Computed values

Task: estimate the PBEsol result for KInSe [Cmcm].
Answer: formation energy from the elements -0.5 eV per atom

Task: estimate the PET-OMat-S (machine-learned potential) result for Cu2CdSiSSe3 [Cm].
Answer: atomic volume 22 Å^3/atom

Q: What does r²SCAN give for MoVSi [P4/nmm]?
A: The atomic volume is 14 Å^3/atom.

Q: What does HSE06 give for CoGa2 [P4/mmm]?
A: The formation energy from the elements is -0.1 eV per atom.

Q: What does PBEsol+DMFT give for WTiS2Se2 [R3m]?
A: The highest long-lived on-site d-electron moment in the paramagnetic (PM) phase is 0.088 Bohr magnetons, the maximum instantaneous local moment of a d shell is 1.484 Bohr magnetons and the m*/m_band is 1.083.

Task: estimate the r²SCAN result for RbCO3 [R-3c] (-3.6% biaxial strain in the (11-20) plane).
Answer: atomic volume 19 Å^3/atom
When unstrained RbCO3 (P21/c) is measured, the volume is 15.37 Å³/atom (diffraction).

Q: What does PBEsol+D3(BJ) give for TiSe [P63/mmc] (remark: without LO-TO splitting)?
A: The ω_max(Γ) is 293 1/cm.

Task: estimate the r²SCAN+SOC result for ordered Sn0.5Ge0.5 [P-3m1].
Answer: atomic volume 29 Å^3/atom

Task: estimate the PET-OMat-S (machine-learned potential) result for CdScAsSe [R3m].
Answer: atomic volume 29 Å^3/atom

Task: estimate the r²SCAN result for ZnAlGaSe2STe [P1].
Answer: polycrystalline shear wave velocity 2.394 km s⁻¹ and Debye temperature from elastic constants 270.3 K

Q: What does PET-OMat-S (machine-learned potential) give for Nb4Se3S [P-6m2] (at 10 GPa)?
A: The lowest q = 0 optical phonon frequency ν_opt (minus sign if imaginary) is 93.45 1/cm.

Q: What does HSE06 give for BaIn4GeSi2 [P4/mmm] (on the lattice of BaMg4GeSi2)?
A: The mean density of states in a window of roughly ±0.2 eV centred on EF is 0.473 states/eV per atom.

Q: What does r²SCAN give for TiRhPtAu [Pmmm] (remark: without LO-TO splitting)?
A: The ω_max(Γ) is 207 1/cm.

Task: estimate the PBEsol result for La2NiTe [R-3m].
Answer: atomic volume 28 Å^3/atom

Q: What does r²SCAN give for Ca3In2Al [Cmmm] (on the lattice of Ca3In2Sn)?
A: The average distance from each atom to its closest neighbor is 3.301 Å and the average Al-site bond length (14 nearest neighbors) is 3.535 Å.

Q: What does LDA give for VNi5 [Cmmm]?
A: The mean density of states in a window of roughly ±0.2 eV centred on EF is 1.073 states/eV per atom.

Q: What does GFN1-xTB (tight binding) give for ordered Sn0.25Si0.75 [P-3m1] (at 1.5 GPa)?
A: The atomic volume is 24 Å^3/atom.

Task: estimate the PBEsol result for Cs5HBr4 [C2/m].
Answer: G_Hill 5.59 GPa, E_Hill 14.30 GPa, highest Gamma-point phonon wavenumber of the calculated cell 443.5 1/cm, νH 0.279, polycrystalline longitudinal sound velocity 2.208 km s⁻¹ and polycrystalline shear wave velocity 1.221 km s⁻¹

Q: What does WC give for Ba2CN2BrCl [Cm]?
A: The atomic volume is 25 Å^3/atom.

Task: estimate the RS-DDH result for NaInF2Cl2 [P4/mmm].
Answer: E_onset (α = 10 μm⁻¹) 7.392 eV, R at 589 nm 3.813 %, refractive index at 589 nm 1.485, Im(ñ) at 589 nm 0.000, refractive index at 193 nm 1.653 and Im(ñ) at 193 nm 0.000

Task: estimate the PET-MAD-S 1.6 (machine-learned potential) result for WRh7 [Fm-3m].
Answer: polycrystalline longitudinal sound velocity 5.747 km s⁻¹, polycrystalline shear wave velocity 3.181 km s⁻¹ and Debye temperature from elastic constants 438.8 K

Q: What does HSE06+D3(BJ) give for Zr2SSe2Te [Cm]?
A: The computed bandgap is 0.0 eV.

Q: What does rVV10 give for Mg3Cd2ZnO6 [Amm2]?
A: The computed bandgap is 0.8 eV.

Q: What does HSE06 give for MgZr3 [I4/mmm] (+1.5% biaxial strain in the (001) plane, other dimensions held) (remark: without LO-TO splitting)?
A: The ω_max(Γ) is 251 1/cm.

Task: estimate the PBEsol result for ordered Cd0.8Hg0.2Te [R3m].
Answer: computed lowest direct band-gap energy E_dir 0.199 eV
When Cd0.8Hg0.2Te (alloy, F-43m) is measured, the band gap is 1.05 eV (300 K, optical transmission).

Q: What does TM give for Au3InSnBi [R3]?
A: The computed bandgap is 0.0 eV.

Q: What does r²SCAN give for MoPt6Zn [P4/mmm]?
A: The mean density of states in a window of roughly ±0.2 eV centred on EF is 0.642 states/eV per atom.

Q: What does PBEsol+D3 give for ordered GaP0.5Sb0.5 [Cm]?
A: The computed lowest direct band-gap energy E_dir is 0.349 eV.

Q: What does PET-OMAD-S (machine-learned potential) give for Cu2CdSnSe2Te2 [Fmm2]?
A: The G_Hill is 18.46 GPa, the E_Hill is 49.70 GPa, the νH is 0.346, the polycrystalline longitudinal sound velocity is 3.615 km s⁻¹, the polycrystalline shear wave velocity is 1.754 km s⁻¹ and the Debye temperature from elastic constants is 196.4 K.

Q: What does PET-OMat-S (machine-learned potential) give for YSc2Al3N6 [P-3m1]?
A: The elastic tensor component C44 is 137.0 GPa, the νH is 0.230, the polycrystalline longitudinal sound velocity is 9.187 km s⁻¹, the polycrystalline shear wave velocity is 5.442 km s⁻¹ and the Debye temperature from elastic constants is 819.8 K.

Task: estimate the r²SCAN+D3(BJ) result for Ga2SnI6 [R3].
Answer: computed bandgap 2.2 eV

Task: estimate the HSE06 result for ScNbRuFe [F-43m] (remark: without LO-TO splitting).
Answer: ω_max(Γ) 293 1/cm